First-principles data

## monoclinic LiOH·H2O in C2/m, #12
HSE results
calculated least direct gap: 6.79 eV

## cubic zinc cobaltite in Fd-3m, #227
HSE results
calculated least direct gap: 4.05 eV
lab value: ZnCo2O4 (Fd-3m): band gap 1.3 eV (film, x-ray photoemission and absorption with optical spectroscopy)

## trigonal LiAsTeO6 in P-31c, #163
HSE results
calculated least direct gap: 4.91 eV

## rhombohedral tin sesquioxide in R-3, #148
HSE results
calculated least direct gap: 3.54 eV
density: 5.03 g/cm³
energy above competing phases: 47 meV/atom

## monoclinic silver carbonate
HSE results
calculated least direct gap: 2.66 eV
calculated band gap with spin-orbit coupling: 1.87 eV
lab value: band gap 2.36 eV (monoclinic, powder, UV-vis diffuse reflectance)

## monoclinic LaYO2(O2) in P2_1/m, #11
r²SCAN0 results
calculated least direct gap: 6.44 eV
density: 4.98 g/cm³
energy above competing phases: 72 meV/atom

## CsGaS3 in P21/c
HSE results
calculated least direct gap: 3.67 eV
calculated band gap with spin-orbit coupling: 3.64 eV
lab value: optical gap 2.78 eV (at an unstated temperature, by diffuse reflectance spectroscopy, on a powder), band gap 2.78 eV (powder, optical absorption edge)

## rhombohedral ScIn3S6 in R3, #146
HSE results
calculated least direct gap: 2.51 eV

## LiMgPO4 in Pnma
HSE results
calculated least direct gap: 7.67 eV

## Mg4ZnSe5 in R3m
HSE results
calculated least direct gap: 3.05 eV

## orthorhombic perovskite samarium scandate
HSE results
remark: 4f levels left out
calculated least direct gap: 6.23 eV
calculated band gap with spin-orbit coupling: 6.22 eV
lab value: SmScO3 (Pnma): band gap 5.55 eV (film, ellipsometry)

## trigonal GaAl2P3 in P3m1, #156
HSE results
calculated least direct gap: 2.97 eV
density: 2.93 g/cm³
energy above competing phases: 2 meV/atom

## monoclinic Na2Sr3I8 in C2/m, #12
HSE results
calculated least direct gap: 4.80 eV

## rhombohedral ZnIn2SnO6 in R3, #146
HSE results
calculated least direct gap: 2.97 eV

## tetragonal Cu3Ga3SiTe8 in P-4, #81
HSE results
calculated least direct gap: 1.70 eV
density: 5.61 g/cm³
energy above competing phases: 8 meV/atom

## orthorhombic Mg3WN4 in Pmn2_1, #31
HSE results
calculated least direct gap: 4.99 eV

## chalcopyrite copper aluminum disulfide
r²SCANh results
calculated least direct gap: 3.00 eV
density: 3.49 g/cm³
energy above competing phases: -92 meV/atom
lab value: band gap 3.5 eV (optical absorption and thermoreflectance), density 3.47 g/cm³ (chalcopyrite)

## hexagonal Ba3SrTa2O9 in P6_3/m, #176
HSE results
calculated least direct gap: 5.85 eV
density: 6.73 g/cm³
energy above competing phases: -26 meV/atom

## hexagonal Mg3SiO5 in P6_3mc, #186
HSE results
calculated least direct gap: 3.58 eV

## InGeS3 in P-31m
HSE results
calculated least direct gap: 2.65 eV

## tetragonal Sr2BeSi2O7 in P-42_1m, #113
HSE results
calculated least direct gap: 7.00 eV
calculated band gap with spin-orbit coupling: 6.80 eV

## hexagonal FeInO3 in P6_3/mmc, #194
HSE results
calculated least direct gap: 3.10 eV
calculated band gap with spin-orbit coupling: 3.06 eV

## ZnSc2Se4 in Fd-3m
HSE results
calculated least direct gap: 1.01 eV
calculated band gap with spin-orbit coupling: 0.85 eV
lab value: band gap 1.35 eV (powder, diffuse reflectance), band gap 1.33 eV (powder, band-to-band photoluminescence peak)

## rhombohedral LiLaTe2 in R-3m, #166
HSE results
calculated least direct gap: 2.68 eV